Calculated properties

Q: What does MACE-MPA-0 (machine-learned potential) give for orthorhombic dinickel silicide?
A: The cell volume per atom is 11.0 Å3/atom.
In the lab, it shows a volume of 10.92 Å³/atom (diffraction).

Task: estimate the PET-OMat-S (machine-learned potential) result for In2Al2PAs3 (space group Pmm2, no. 25).
Answer: cell volume per atom 25.6 Å3/atom

Task: estimate the PET-OMAD-S (machine-learned potential) result for L11 PtCu (space group R-3m, no. 166).
Answer: cell volume per atom 13.4 Å3/atom

Task: estimate the SevenNet-l3i5 (machine-learned potential) result for Fe3Co2Ni (space group P-3m1, no. 164).
Answer: cell volume per atom 11.0 Å3/atom

Q: What does PET-OMat-S (machine-learned potential) give for 2H-barium cobaltite (space group P63/mmc, no. 194)?
A: The cell volume per atom is 13.6 Å3/atom.
When BaCoO3 (P-6m2) is measured, the volume is 13.11 Å³/atom (diffraction).

Q: What does PBEsol give for ordered W0.5Mo0.5O3 (space group P4cc, no. 103)?
A: The cell volume per atom is 13.5 Å3/atom.

Q: What does SCAN give for InGa5P3As3 (space group Cm, no. 8)?
A: The cell volume per atom is 22.3 Å3/atom.

Q: What does PET-OMat-S (machine-learned potential) give for Be2TeSe (space group Cm)?
A: The cell volume per atom is 19.9 Å3/atom.

Q: What does PBEsol give for stannous tungstate (space group I41md, no. 109)?
A: The cell volume per atom is 12.4 Å3/atom.
In the lab, SnWO4 (Pnna) shows a volume of 13.65 Å³/atom (diffraction).

Task: estimate the MACE-MPA-0 (machine-learned potential) result for LaBiPb2 (space group P4/mmm, no. 123).
Answer: cell volume per atom 31.1 Å3/atom

Task: estimate the PBEsol result for ordered Ca0.5Ba0.5S (space group R-3m, no. 166).
Answer: cell volume per atom 26.9 Å3/atom

Q: What does r2SCAN give for In3Al3SbP2As3 (space group P31m, no. 157)?
A: The cell volume per atom is 25.6 Å3/atom.

Task: estimate the GFN1-xTB (tight binding) result for InGa2Al3P6 (space group P31m, no. 157).
Answer: cell volume per atom 22.4 Å3/atom

Q: What does PBEsol give for Y4Pt4Sn3Ge (space group P-43m, no. 215)?
A: The cell volume per atom is 23.1 Å3/atom.

Q: What does PET-MAD-S 1.6+D3(BJ) (machine-learned potential) give for tin tetrafluoride (space group I4/mmm, no. 139)?
A: The cell volume per atom is 13.0 Å3/atom.
Experimentally, it has a volume of 13.01 Å³/atom (diffraction).

Task: estimate the LDA result for YAg3AuIn (space group R3m, no. 160).
Answer: cell volume per atom 18.8 Å3/atom

Task: estimate the WC result for HfZr2TiS4O4 (space group C2, no. 5).
Answer: cell volume per atom 17.6 Å3/atom

Task: estimate the PBEsol result for 2H-aluminium phosphide.
Answer: cell volume per atom 20.4 Å3/atom

Task: estimate the PBE+D3(BJ) result for diarsenic trisulfide (space group P-1, no. 2).
Answer: cell volume per atom 23.6 Å3/atom
As measured, As2S3 (P-1) has a volume of 24.42 Å³/atom (diffraction).

Task: estimate the rigid-ion Morse (force field) result for BaCu2O2 (space group I41/amd, no. 141) (remark: doubtful: it relaxed to a cell whose proportions differ from the given one's by over 8%).
Answer: cell volume per atom 16.0 Å3/atom
Experimentally, it has a volume of 16.48 Å³/atom (diffraction).

Q: What does PBEsol give for HfNb2MnP2 (space group Pmn21)?
A: The cell volume per atom is 14.8 Å3/atom.

Task: estimate the MACE-MPA-0 (machine-learned potential) result for YInSc2AlGaN6 (space group C2, no. 5).
Answer: cell volume per atom 11.5 Å3/atom

Task: estimate the MACE-MPA-0 (machine-learned potential) result for NiAgIn3 (space group P3m1, no. 156).
Answer: cell volume per atom 20.6 Å3/atom

Q: What does PET-OMat-S (machine-learned potential) give for SrCdSnH2 (space group P3m1, no. 156)?
A: The cell volume per atom is 19.8 Å3/atom.

Task: estimate the PBEsol result for PdPtHgTe3 (space group C2/m, no. 12).
Answer: cell volume per atom 24.0 Å3/atom

Q: What does r2SCAN+rVV10 give for Sn2Si3Ge11 (space group Pm)?
A: The cell volume per atom is 23.6 Å3/atom.

Q: What does r2SCAN give for matlockite-type BaFCl (space group P4/nmm)?
A: The cell volume per atom is 23.4 Å3/atom.
When it is measured, the volume is 23.56 Å³/atom (diffraction).

Task: estimate the PET-OMAD-S (machine-learned potential) result for TiPtSi2 (space group Pmn21, no. 31).
Answer: cell volume per atom 14.1 Å3/atom

Q: What does PBEsol give for Bi2Te3-type In2Te3 (space group R-3m)?
A: The cell volume per atom is 30.3 Å3/atom.
Experimentally, In2Te3 (F-43m) has a volume of 35.18 Å³/atom (diffraction).

Task: estimate the PET-OMat-S+D3(BJ) (machine-learned potential) result for Cs4HfZrBr12 (space group R-3m).
Answer: cell volume per atom 35.8 Å3/atom

Task: estimate the PBEsol result for MgCd2Zn2Te5 (space group R3m, no. 160).
Answer: cell volume per atom 31.5 Å3/atom

Q: What does MACE-MPA-0 (machine-learned potential) give for KCrS2 (space group R-3m)?
A: The cell volume per atom is 20.5 Å3/atom.
Experimentally, KCrS2 (R-3m) has a volume of 19.99 Å³/atom (diffraction).